Computed values

- LaNi₂In₂B (#123): PET-OMat-S (machine-learned potential) (remark: without LO-TO splitting) highest zone-center phonon 354 cm-1
- fluorite cadmium fluoride, -1.5% uniaxial strain along [111]: DFT (r2SCAN) (remark: without LO-TO splitting) highest zone-center phonon 317 cm-1 [experimental value: unstrained CdF2 (Fm-3m): highest zone-centre phonon 315 cm⁻¹ (300 K, Raman scattering)]
- RhHf (#221): DFT (PBEsol) (remark: without LO-TO splitting) highest zone-center phonon 148 cm-1
- MgSc3O (Pm-3m): DFT-LDA (remark: without LO-TO splitting) highest zone-center phonon 456 cm-1
- Sn₂Pb₃Se₆ (#5): DFT (r2SCAN) (remark: without LO-TO splitting) highest zone-center phonon 164 cm-1
- MgZn₂In₂Se₆ (#1): hybrid DFT (HSE06) (remark: without LO-TO splitting) highest zone-center phonon 312 cm-1
- GdNi4Sn (Cmmm): PET-OMat-S (machine-learned potential) (remark: without LO-TO splitting) highest zone-center phonon 296 cm-1
- Sr₃SbBr₃ (#221): DFT (r2SCAN) (remark: without LO-TO splitting) highest zone-center phonon 162 cm-1